DFT results

zinc-blende cadmium selenide [#216], (110)-oriented surface, d_slab = 8.6 Å by PBE0@PBE => ionization energy 6.64 eV; vs observed: CdSe (phase not stated): ionisation energy 6.62 eV (single crystal, (110) face, 1x1 surface)
In3Se2S [Cm], sheet, 2 layers by HSE06@PBE => ionization energy 6.16 eV
Hf2ZrS6 [R-3], sheet, 1 layer by LAK => ionization energy 6.83 eV
RhF3 [R-3c], (11-20) surface, 7.3 Å film by BLYP => ionization energy 6.63 eV
Al₃PAs₂ [#119], (100)-oriented surface, d_slab = 5.9 Å by PBE+D3 => ionization energy 5.40 eV
MgCdZnO3 [P3m1], (11-20) surface, 5.0 Å film by PBE => ionization energy 5.47 eV
CdGeBr₆, freestanding sheet by optB88-vdW => ionization energy 6.98 eV
matlockite-type BaFCl [P4/nmm], (100) surface, 4.4 Å film by LDA => ionization energy 7.60 eV
BaSeS [#9], (010)-oriented surface, d_slab = 4.9 Å by r2SCAN => ionization energy 5.50 eV
Sb2S3 [Pnma], sheet, 2 layers by PBE+D3 => ionization energy 5.63 eV
ordered In₀.₂₅Ga₀.₇₅Se [#11], freestanding sheet, 2-layer-thick film by PBEsol+D3(BJ) => ionization energy 5.39 eV
CsCl, (001) film, about 11 Å thick by HSE06 => ionization energy 6.67 eV
InScO₃ [#12], (100)-oriented surface, d_slab = 17.2 Å by PBEsol => ionization energy 6.20 eV
2H-silicon carbide, (11-20)-oriented surface, 7.7 Å thick hydrogen-passivated film by HSE06@PBE => ionization energy 5.79 eV
HfSn2S5Se [Cm], sheet, 2 layers by HSE06@PBE (remark: doubtful) => ionization energy 6.87 eV
SrZn₂As₂ [#164], (11-20)-oriented surface, d_slab = 6.4 Å by optB88-vdW => ionization energy 3.94 eV
chalcopyrite MgSnAs₂ [#122], (110)-oriented surface, d_slab = 8.6 Å by HSE06@PBE => ionization energy 5.54 eV
LiAsSe₂ [#12], (110)-oriented surface, d_slab = 16.2 Å by r2SCAN (remark: doubtful: the cells may differ in a second way, such as a distortion that only some of them made, so their differences needn't come from the stated change) => ionization energy 5.32 eV
hexagonal molybdenum ditelluride, freestanding sheet, 1-layer-thick film by LDA => ionization energy 5.15 eV; vs observed: MoTe2 (P63/mmc): ionisation energy 4.9 eV ((0001) face, photoemission)
orthorhombic zinc germanium nitride [#33], (100)-oriented surface, d_slab = 10.9 Å by LDA => ionization energy 5.64 eV
bronze-phase titanium dioxide, (100)-oriented surface, d_slab = 11.6 Å by PBE+U => ionization energy 5.91 eV; vs observed: TiO2 (phase not stated): ionisation energy 7.3 eV
KO₃Br [#160], (11-20)-oriented surface, d_slab = 14.8 Å by HSEsol => ionization energy 7.54 eV
diamond cubic Si [Fd-3m], (110) surface, 13.6 Å film, hydrogen-capped by PBE => ionization energy 4.67 eV
ordered MoSe₁.₂₅S₀.₇₅ [#8], freestanding sheet, 2-layer-thick film by PBE+D3(BJ) (remark: doubtful) => ionization energy 5.00 eV
InGa₂Al₂Sb₅ [#44], (100)-oriented surface, d_slab = 4.5 Å by PBE+D3 => ionization energy 4.91 eV
tetradymite-type Sb2SeTe2 [R-3m], sheet, 2 layers by r2SCAN+D4 => ionization energy 4.80 eV
alpha-tungsten trioxide [#130], (100)-oriented surface, d_slab = 7.9 Å by PBEsol => ionization energy 8.56 eV
ordered Mg₀.₅Zn₀.₅O [#123], (110)-oriented surface, d_slab = 4.2 Å by PBE+D3 => ionization energy 4.61 eV
diindium pentatelluride [#36], freestanding sheet, 2-layer-thick film by r2SCAN+D4 => ionization energy 5.16 eV
alpha-germanium selenide [#62], freestanding sheet, 2-layer-thick film by HSE06@PBE => ionization energy 4.77 eV; vs observed: GeSe (orthorhombic (GeS-type, Pnma)): ionisation energy 5.47 eV (photoemission)
NbNO [#109], (110)-oriented surface, d_slab = 7.0 Å by HSE06@PBE => ionization energy 7.14 eV
ordered Ga₀.₅Al₀.₅N [#156], (11-20)-oriented surface, d_slab = 4.8 Å by PBE => ionization energy 5.44 eV